DFT results

With DFT-PBEsol, we obtain for FeMg2H6 (space group Fm-3m, #225) a cell parameter a of 6.336 Å, a density of 2.886 g/cm^3, an average nearest-neighbor distance of 1.705 Å, a minimum first-shell coordination distance d_min of H of 1.552 Å and a distance from H to its farthest first-shell neighbor of 1.552 Å. Experimentally, FeMg2H6 (Fm-3m) has a = 6.447 Å (cubic, powder, diffraction) and a density of 2.72 g/cm³.
Calculations on Al4GaInP6 (space group P3m1, #156) (-3% biaxial strain in the (0001) plane) with DFT-r2SCAN yield a strain energy per atom of 23.95 meV/atom and a mean in-plane stress (negative in compression) of -6.240 GPa.